Simulation summary

[hybrid DFT (HSE06)] RbNaNb2O6 [#160]: calculated electronic band gap = 3.83 eV
[hybrid DFT (HSE06)] Cu2ZnB2Se5 [#5]: calculated minimum direct band gap = 2.59 eV, crystallographic density Dx = 5.57 g/cm³, decomposition energy ΔEd (compound minus competing phases) = 38 meV per atom
[DFT (r2SCAN)] Be2ThB2O7 [#62]: low-frequency dielectric constant = 21.2
[DFT-PBEsol] Ir2ZnAl [#225]: full-QHA αV/3 at 300 K (PBEsol) = 8.6 ppm/K, magnitude ratio of negative to positive mode contributions to the CTE at 300 K (PBEsol) = 0.0 %
[DFT (r2SCAN)] FeB-type YPt [#62]: enthalpy of formation = -1.35 eV atom⁻¹ [experiment: formation enthalpy = -208 kJ/mol (powder, direct synthesis calorimetry at 1473 K)]
[r2SCAN+rVV10] SrZnGe [#194]: enthalpy of formation = -0.64 eV atom⁻¹
[r2SCAN+rVV10] NaSr2Sn3 [#63]: crystallographic density Dx = 4.60 g/cm³, decomposition energy ΔEd (compound minus competing phases) = 13 meV per atom, energy of cohesion = 3.20 eV atom⁻¹, DOS at the Fermi level = 0.23 per eV per atom
[r2SCAN with spin-orbit coupling] BiAuO2 [#11]: signed inversion gap at the r2SCAN level (positive if normal, negative if inverted) = 1.67 eV
[DFT (r2SCAN)] Na2Au8InAl7 [P1]: crystallographic density Dx = 8.43 g/cm³, decomposition energy ΔEd (compound minus competing phases) = 27 meV per atom, energy of cohesion = 3.60 eV atom⁻¹, DOS at the Fermi level = 0.20 per eV per atom
[r2SCAN+rVV10] ZnAl2SiSe2 [#119]: V/N = 23.0 Å3/atom
[r2SCAN, with a core hole] RhSi2P2 [P21/c], element: Rh: mean Rh 3d5/2 BE (with core hole) = 307.94 eV, range of Rh 3d5/2 core-level binding energies across sites = 0.00 eV
[DFT (r2SCAN)] Ca5Pd6Ge6 [#229]: crystallographic density Dx = 6.26 g/cm³, decomposition energy ΔEd (compound minus competing phases) = -23 meV per atom, energy of cohesion = 4.25 eV atom⁻¹, DOS at the Fermi level = 0.30 per eV per atom